DFT-HSE06 run on TiSi3C4 in P3m1, uniaxially strained by +0.8% along [1-100] finished: calculated min. direct gap = 2.206 eV
DFT-r2SCAN run on Mg2Zn2S3Te in Amm2, -3.6% uniaxial strain along [010] finished: calculated min. direct gap = 1.606 eV
optB88-vdW run on AuCa2As in Fm-3m finished: calculated min. direct gap = 0.315 eV
evGW@r²SCAN run on AgRb4H5 in R-3m, fixed Rb4KH5 cell finished: calculated min. direct gap = 3.636 eV
RS-DDH run on TiCaN2 in Pmmn finished: calculated min. direct gap = 1.448 eV
SCAN0 run on CaMg2Bi2 in P-3m1, +0.75% biaxial strain in the (0001) plane finished: calculated min. direct gap = 1.609 eV
DFT-HSE06 run on GaAgGeSe4 in I-4, fixed AgGaSiSe4 cell finished: calculated min. direct gap = 2.285 eV; vs experimental value: unstrained Ag0.5Ga0.5Ge0.5Se2 (alloy, I-42d): band gap 1.85 eV (optical absorption)
DSH run on InSCl in R3m finished: calculated min. direct gap = 4.018 eV
DFT-HSE06 run on Ga2SrSe2Te2 in Cccm finished: calculated min. direct gap = 1.921 eV, hole effective mass (harmonic mean over directions) = 0.589 mₑ, Hill-averaged shear modulus G_H = 15.67 GPa, modulus of elasticity (Hill average) = 39.52 GPa, polycrystalline Poisson's ratio ν (Hill average) = 0.261, aggregate compressional wave velocity V_P = 3.131 km/s
r²SCANh run on TeP2O6F2 in P-3, (0001)-plane biaxial strain: -0.5% finished: calculated min. direct gap = 5.076 eV
DFT-HSE06 run on pseudobrookite-type aluminum titanate, uniaxially strained by -1.2% along [010] finished: calculated min. direct gap = 5.010 eV
DFT-HSE06 run on Ga6InP7 in I-4m2, fixed InGa6As7 cell finished: calculated min. direct gap = 1.538 eV
DFT-HSE06 run on RbCl2 in I4/mmm finished: calculated min. direct gap = 4.248 eV
optB88-vdW run on O in Cmcm finished: calculated min. direct gap = 0.990 eV
DD-PBE0 run on GaAl3Sb4 in P3m1 finished: calculated min. direct gap = 0.915 eV
DFT-HSE06 run on SnBeLi2Se4 in I-4 finished: calculated min. direct gap = 2.821 eV
HLE17 run on cesium hydrosulfide in P2_1/m finished: calculated min. direct gap = 4.513 eV
DFT-HSE06 run on MgCN2 in Pnma finished: calculated min. direct gap = 5.737 eV
revM11 run on Al6P5Sb in P3m1 finished: calculated min. direct gap = 5.622 eV
TASK run on Na2LaO6I in R-3, -1% biaxial strain in the (11-20) plane finished: calculated min. direct gap = 4.139 eV
DFT-r2SCAN run on InLiNa2Br2Cl4 in P1, uniaxially strained by -1.6% along [100] finished: calculated min. direct gap = 3.979 eV
DFT-HSE06 run on LaAlSe2 in Pmn21 finished: calculated min. direct gap = 1.966 eV, hole effective mass (harmonic mean over directions) = 0.402 mₑ, Hill-averaged shear modulus G_H = 39.80 GPa, modulus of elasticity (Hill average) = 96.31 GPa, polycrystalline Poisson's ratio ν (Hill average) = 0.210, aggregate compressional wave velocity V_P = 4.419 km/s
DFT-HSE06 run on Bi4O7 in P-1, -1% biaxial strain in the (001) plane finished: calculated min. direct gap = 2.324 eV; vs experimental value: unstrained Bi4O7 (P-1): band gap 1.89 eV (optical gap quoted from earlier work)
r²SCAN+D3(BJ) run on PtNa2I6 in R-3 finished: calculated min. direct gap = 1.519 eV